Q: What does r²SCAN give for the (010) surface of Mg2CdHg2S2Te3 in Cm (8.7 Å film)?
A: The CBM depth below vacuum is 3.8 eV.

Task: estimate the DFT-LDA result for a 2D sheet of BiSbSTe₂ in No. 160 (layer count 1) (remark: doubtful).
Answer: CBM depth below vacuum 5.0 eV

Task: estimate the GGA-PBEsol result for the (100) surface of Ga3PAs2 in Imm2 (5.9 Å film).
Answer: CBM depth below vacuum 4.9 eV

Task: estimate the PBEsol+D3(BJ) result for neutral v_Te (next to 1 Bi and 2 Sb) in a sheet of Bi₂InSbTe₆ (20 atoms/cell) (remark: doubtful).
Answer: CBM depth below vacuum 4.5 eV

Task: estimate the GGA-PBEsol result for the (111) face of vacancy-ordered double perovskite rubidium hexabromostannate(IV) (thickness t = 6.4 Å).
Answer: CBM depth below vacuum 4.7 eV

Q: What does TPSS give for the (11-20) surface of TiSi3C4 in P3m1 (7.8 Å film)?
A: The CBM depth below vacuum is 3.8 eV.

Q: What does GGA-PBE give for the (001) face of ε-iron monosilicide in No. 198 (thickness t = 4.5 Å) (remark: doubtful)?
A: The CBM depth below vacuum is 4.6 eV.

Task: estimate the DFT-LDA result for the (001) face of iridium monosilicide in No. 198 (thickness t = 4.7 Å).
Answer: CBM depth below vacuum 5.0 eV

In experiments on the (110) surface of GaAs (F-43m), the electron affinity is 4.07 eV (single crystal, (110) face, photoelectric threshold minus gap).
Task: estimate the GGA-PBE result for the (110) face of gallium monoarsenide (thickness t = 14.3 Å).
Answer: CBM depth below vacuum 4.1 eV

Task: estimate the r²SCAN+rVV10 result for a sheet of PbBrI in R3m (1 layer) (remark: doubtful).
Answer: CBM depth below vacuum 3.7 eV

Q: What does GGA-PBEsol give for the (110) face of Y₂Sc₂InN₅ in No. 107 (thickness t = 7.0 Å)?
A: The CBM depth below vacuum is 2.6 eV.

Q: What does GGA-PBE give for the (100) face of alpha-plumbic oxide (thickness t = 7.6 Å)?
A: The CBM depth below vacuum is 7.1 eV.

Q: What does GGA-PBE give for the (001) face of scheelite-type zirconium orthogermanate (thickness t = 10.5 Å)?
A: The CBM depth below vacuum is 3.6 eV.

Task: estimate the r²SCAN+rVV10 result for the (110) surface of beta-HgS in F-43m (16.7 Å film).
Answer: CBM depth below vacuum 5.3 eV

Task: estimate the PBE+D4 result for a 2D sheet of ordered InTe₀.₅Se₀.₅ in No. 160 (layer count 1) (remark: doubtful).
Answer: CBM depth below vacuum 4.1 eV

In experiments on MgO (Fm-3m), the electron affinity is 0.85 eV.
Q: What does GGA-PBEsol give for the (001) surface of MgO in Fm-3m (6.2 Å film)?
A: The CBM depth below vacuum is 1.4 eV.

Q: What does DFT-LDA give for a 2D sheet of Sc₂SeTe₂ in No. 160 (layer count 1) (remark: doubtful)?
A: The CBM depth below vacuum is 5.0 eV.

Q: What does HSE give for a 2D sheet of ordered Hf₀.₅Zr₀.₅S₂ in No. 12 (N = 2 layers)?
A: The CBM depth below vacuum is 5.1 eV.

Q: What does rev-vdW-DF2 give for a 2D sheet of HfPtS₂Se₂ in No. 6 (layer count 1) (remark: doubtful)?
A: The CBM depth below vacuum is 5.4 eV.

Experimentally, AlN (P63mc) has an electron affinity of 1.9 eV.
Q: What does revPBE+D3(BJ) give for the (110) surface of AlN in F-43m (20.1 Å film)?
A: The CBM depth below vacuum is 2.6 eV.

Task: estimate the GGA-PBE result for the (110) surface of TiSnS4 in Imma (5.1 Å film).
Answer: CBM depth below vacuum 5.2 eV

Q: What does DFT-LDA give for a 2D sheet of antimony tritelluride in No. 62 (layer count 1)?
A: The CBM depth below vacuum is 4.3 eV.

Q: What does PBEsol+D3 give for the (100) surface of Cd5S4Se in Imm2 (8.3 Å film)?
A: The CBM depth below vacuum is 4.4 eV.

Task: estimate the HSE06@PBE result for a (100) film of Ga2PAs (about 8 Å thick ({11-20} on the underlying hexagonal axes), with N for the outermost As).
Answer: CBM depth below vacuum 3.8 eV

Q: What does HSE06@PBE give for the (112̄0) face of PbSnSSe in No. 160 (thickness t = 6.4 Å)?
A: The CBM depth below vacuum is 3.8 eV.

Task: estimate the r²SCAN result for the (100) face of SnPb₂Se₂Te in No. 71 (thickness t = 4.3 Å).
Answer: CBM depth below vacuum 3.4 eV

Q: What does GGA-PBEsol give for the (100) face of TlSe-type thallium indium sulfide in No. 140 (thickness t = 11.6 Å)?
A: The CBM depth below vacuum is 4.8 eV.

In experiments on AgCl (Fm-3m), the electron affinity is 3 eV.
Q: What does r²SCAN give for the (001) face of rock-salt silver monochloride in No. 225 (thickness t = 8.4 Å)?
A: The CBM depth below vacuum is 4.1 eV.

As measured, GeSe (Pnma) has an electron affinity of 4.27 eV (ionisation energy less the band gap).
Task: estimate the GGA-PBE result for a 2D sheet of orthorhombic germanium(II) selenide (layer count 1).
Answer: CBM depth below vacuum 3.3 eV

Task: estimate the HSE result for a slab model of the (010) surface of vanadia (slab thickness of about 12 Å).
Answer: CBM depth below vacuum 5.1 eV

Measurements on Al2O3 (phase not stated) find an electron affinity of 1.35 eV.
Q: What does HSE06@PBE give for the (0001) surface of alpha-Al2O3 in R-3c (8.7 Å film)?
A: The CBM depth below vacuum is 1.4 eV.

Q: What does PBE+D3 give for a 2D sheet of CdCl2-type cadmium dibromide (layer count 1)?
A: The CBM depth below vacuum is 4.0 eV.